formula	symmetry	system	experiment	theory	remark	result
GaAlN2	#26	-	-	DFT (PBE)	-	theoretical minimum direct band gap 2.848 eV
Pb3ICl5	-	ultrathin sheet	-	HSE06@PBE	doubtful	EA 3.8 eV
TiMo3N4	#10	-0.8% isotropic strain within the (100) plane	-	DFT (PBEsol)	-	electronic density of states near the Fermi level (within about 0.2 eV) 0.412 states/eV per atom; ΔE vs. the undeformed cell 3.053 meV atom⁻¹; mean in-plane normal stress in the tension-positive convention -6.242 GPa
calcite-type chromium(III) borate	-	-	volume = 8.59 Å³/atom (diffraction)	DFT (r2SCAN)	-	volume per atom 9 Å³ per atom
YF3 (yttrium trifluoride)	#221	initial space group R32	-	RPBE	-	ΔE relative to Pm-3m -0.01 meV atom⁻¹
Ag2CuSn	#25	-1% strain applied along the [010] axis	-	DFT (PBE)	-	volume per atom 18 Å³ per atom
SnSi3	P3m1	-	-	DFT-LDA	-	volume per atom 23 Å³ per atom
LaTe3 (lanthanum tritelluride)	-	ultrathin sheet, biaxially strained in plane by +1%	-	revPBE	-	theoretical Eg 0.0 eV
LiMnVF6	P42nm	-0.75% biaxial strain in the (110) plane	-	DFT (PBEsol)	-	net magnetic moment μ 0.8 μ_B/atom
NbP	I41md	-3% biaxial strain in the (001) plane	-	r²SCAN+rVV10	-	ΔE vs. the undeformed cell 35.60 meV atom⁻¹; mean in-plane normal stress in the tension-positive convention -12.10 GPa
FePtNi6	#123	-1.5% isotropic strain within the (001) plane	-	WC	-	net magnetic moment μ 0.8 μ_B/atom
Cd3SO6	#11	-	-	rev-vdW-DF2	-	volume per atom 13 Å³ per atom
Al3As2Sb	#119	+0.75% strain applied along the [001] axis	-	HSE06@PBE	-	theoretical Eg 1.8 eV
GaBP2	#160	+2% isotropic strain within the (0001) plane	-	PET-OMAD-S (machine-learned potential)	-	wavenumber of the lowest-lying optical phonon at the Brillouin zone centre (negative if imaginary) 117.3 cm-1
SnSi2Ge3	#119	-0.75% isotropic strain within the (001) plane	-	DFT (PBE)	-	ΔE vs. the undeformed cell 1.042 meV atom⁻¹; mean in-plane normal stress in the tension-positive convention -0.919 GPa
Zr4InAlC2	#187	same cell size and shape as Zr4CdAlC2	-	DFT (PBE)	-	theoretical Eg 0.0 eV